Computed values

* wurtzite cadmium selenide, pressurized to 3 GPa: LDA effective mass of electrons 0.05 mₑ; vs observed: CdSe (P63mc) at ambient pressure: electron mass 0.13 m_e (at Γ)
* Nb (niobium), pressurized to 3 GPa: r2SCAN density of states N(E) averaged over approximately EF ± 0.2 eV 1.431 states/eV per atom, mean Fermi velocity ⟨vF⟩ 5.945 10⁵ m/s, direction-averaged Drude plasma frequency 9.412 eV, ⟨ρλ⟩ (orientational average) 3.914 10⁻¹⁶ Ω m²; vs observed: Nb (Im-3m) at ambient pressure: plasma energy 7.21 eV (from infrared Drude fit, optical), product of resistivity and mean free path 3.72 10⁻¹⁶ Ω m² (the material constant of Mayadas et al.)
* ScGaN2 (P3m1, trigonal), +2% biaxial strain parallel to (0001): r2SCAN volume 13.2 Å3/atom
* Cd2ZnS3 (Imm2, orthorhombic): PET-OMAD-S (machine-learned potential) compression modulus 65 GPa
* YAuGe (P6_3mc, hexagonal): PBEsol crystal density 9.781 g/cm^3, ⟨dNN⟩ 2.727 Å, cell parameter a 4.413 Å, unit-cell edge length c 7.218 Å, mean Y-site bond distance (CN = 14) 3.199 Å; vs observed: a = 4.41, c = 7.309 Å (diffraction)
* TiWIrAl (F-43m, cubic): PBEsol resistivity ρ at 300 K 30.8 micro-ohm cm
* Hf2TiCN2 (P3m1, trigonal): PBEsol e-ph resistivity at 300 K (I ∥ ab) 15.54 micro-ohm cm, phonon contribution to the c-axis resistivity at 300 K 20.87 micro-ohm cm, conduction-electron mean free path at 300 K 6.023 nm
* Cr2B (dichromium boride) (I4/mcm, tetragonal): PBEsol density of states N(E) averaged over approximately EF ± 0.2 eV 0.866 states/eV per atom, GH 200.0 GPa, E_VRH 495.2 GPa, stiffness matrix element C11 553.8 GPa, stiffness matrix element C12 188.8 GPa, stiffness matrix element C13 206.6 GPa